First-principles data

formula	symmetry	case	functional	result	measured
monoclinic KHS	P21/m	-	DFT (PBEsol)	unit-cell edge length a 4.275 angstrom; unit-cell parameter b 4.865 angstrom; c-axis length 6.494 angstrom; calculated density 1.811 g/cm³; mean nearest-neighbour distance 1.874 angstrom; β (conventional cell) 101.5 degrees	a = 4.306, b = 4.91, c = 6.538 Å (4 K, neutron powder diffraction, on the paper's own axes); KHS (R-3m): density 1.69 g/cm³
TiO2	C2221	-	DFT (PBE)	unit-cell edge length a 5.938 angstrom; unit-cell parameter b 10.29 angstrom; c-axis length 9.683 angstrom	-
rutile GeO2	P42/mnm	-	DFT (PBEsol)	unit-cell edge length a 4.425 angstrom; c-axis length 2.887 angstrom	a = 4.394, c = 2.852 Å (rutile)
gallium telluride GaTe	-	As(Te) in a sheet, sublattice concentration 1/18	DFT (PBEsol)	unit-cell edge length a 4.060 angstrom; z_max − z_min of the atomic positions 5.032 angstrom; average bond length at the dopant site (3 nearest neighbors) 2.439 angstrom; per-atom area change ΔA/A0 0.098 %	-
hexagonal ZnSe	-	Al(Zn), 5.56% Al doping, +2% biaxial strain in the (0001) plane	DFT (PBE)	unit-cell edge length a 4.131 angstrom; c-axis length 6.552 angstrom; average bond length at the dopant site (4 nearest neighbors) 2.470 angstrom; volume change per atom -0.114 %	-
TiRuIrAl	Cmm2	under +3.6% of biaxial strain in the (110) plane	DFT (PBEsol)	unit-cell edge length a 4.185 angstrom; unit-cell parameter b 4.450 angstrom; c-axis length 6.198 angstrom	-
triclinic InGa3Al2P2As4	P1	-	DFT (PBEsol)	unit-cell edge length a 6.927 angstrom; unit-cell parameter b 8.013 angstrom; c-axis length 10.59 angstrom	-
tetragonal cobalt nickel silicide CoNiSi4	P4/nmm	-	DFT (PBE)	unit-cell edge length a 3.798 angstrom; c-axis length 10.83 angstrom; calculated density 4.891 g/cm³; mean nearest-neighbour distance 2.313 angstrom; min. internuclear distance 2.295 angstrom	-
HfTaC2	R-3m	Y substituting for Hf, 1 in 7	DFT-LDA	unit-cell edge length a 3.182 angstrom; c-axis length 15.70 angstrom; average bond length at the dopant site (6 nearest neighbors) 2.348 angstrom; volume change per atom 1.435 %	-
orthorhombic Zr2CN	Pmmm	+3% in-plane biaxial strain, (100)-oriented (pseudocubic {110})	DFT (PBEsol)	unit-cell edge length a 3.212 angstrom; unit-cell parameter b 3.358 angstrom; c-axis length 4.751 angstrom	-
Co5Cu	P-62m	Ni substituting for Cu, 25% Ni	DFT (PBEsol)	unit-cell edge length a 4.260 angstrom; c-axis length 3.989 angstrom; average bond length at the dopant site (12 nearest neighbors) 2.444 angstrom; volume change per atom -0.401 %	-
trigonal ordered SnS1.5Se0.5	P3m1	As(Se), sublattice concentration 1/4	r2SCAN+D3(BJ)	unit-cell edge length a 3.679 angstrom; c-axis length 12.18 angstrom; average bond length at the dopant site (3 nearest neighbors) 2.708 angstrom; volume change per atom -0.101 %	-
rhombohedral Tl3SbS3	R3m	Te(S), sublattice concentration 1/12	r2SCAN meta-GGA	unit-cell edge length a 9.781 angstrom; c-axis length 7.562 angstrom; mean dopant–nearest-neighbour distance 2.811 angstrom; volume change per atom 2.700 %	-
MnTe	P63/mmc	As substituting for Te, 1 in 16	DFT-LDA	unit-cell edge length a 4.007 angstrom; c-axis length 5.266 angstrom; average bond length at the dopant site (6 nearest neighbors) 2.481 angstrom; volume change per atom -0.162 %	-
hafnium tin molybdenum sulfide HfSnMoS6	-	Ga(Sn) in a sheet, sublattice concentration 1/4	DFT (PBEsol)	unit-cell edge length a 6.174 angstrom; z_max − z_min of the atomic positions 3.215 angstrom; average bond length at the dopant site (6 nearest neighbors) 2.606 angstrom; per-atom area change ΔA/A0 -1.539 %	-
TaNb3N4	Imm2	-	r2SCAN meta-GGA	unit-cell edge length a 2.964 angstrom; unit-cell parameter b 11.18 angstrom; c-axis length 5.138 angstrom	-
cubic ordered Al0.75In0.25N	Pm-3m	Ti(In), sublattice concentration 1/4	DFT (PBE)	unit-cell edge length a 4.254 angstrom; average bond length at the dopant site (6 nearest neighbors) 2.065 angstrom; volume change per atom -2.127 %	-
rhombohedral YScB2O6	R-3	-	DFT (PBE)	unit-cell edge length a 4.893 angstrom; c-axis length 16.07 angstrom	-
Sb	-	(0001)-cut slab, roughly 7 angstroms thick	DFT (PBEsol)	unit-cell edge length a 4.327 angstrom; mean nearest-neighbour distance 2.921 angstrom; z_max − z_min of the atomic positions 5.220 angstrom	-
Ga4AlSb5	R3m	-	DFT (PBEsol)	unit-cell edge length a 4.330 angstrom; c-axis length 52.96 angstrom; calculated density 5.300 g/cm³; mean nearest-neighbour distance 2.648 angstrom; min. internuclear distance 2.644 angstrom	-
trigonal ordered Si0.5Ge0.25Sn0.25	P3m1	-	DFT-LDA	unit-cell edge length a 4.032 angstrom; c-axis length 13.32 angstrom	-
RuFeCl6	P-31m	-	rev-vdW-DF2	unit-cell edge length a 6.008 angstrom; c-axis length 5.814 angstrom	-
monoclinic titanium tantalum silicide TiTaSi4	C2	Ge(Si) (site 1 of 4), sublattice concentration 1/20	r2SCAN meta-GGA	unit-cell edge length a 3.540 angstrom; unit-cell parameter b 13.79 angstrom; c-axis length 3.578 angstrom; average bond length at the dopant site (8 nearest neighbors) 2.652 angstrom; volume change per atom 0.655 %	-
trigonal molybdenum tin silicide MoSnSi	P3212	In(Sn), sublattice concentration 1/9	DFT (PBEsol)	unit-cell edge length a 4.919 angstrom; c-axis length 6.963 angstrom; average bond length at the dopant site (10 nearest neighbors) 2.799 angstrom; volume change per atom 0.025 %	-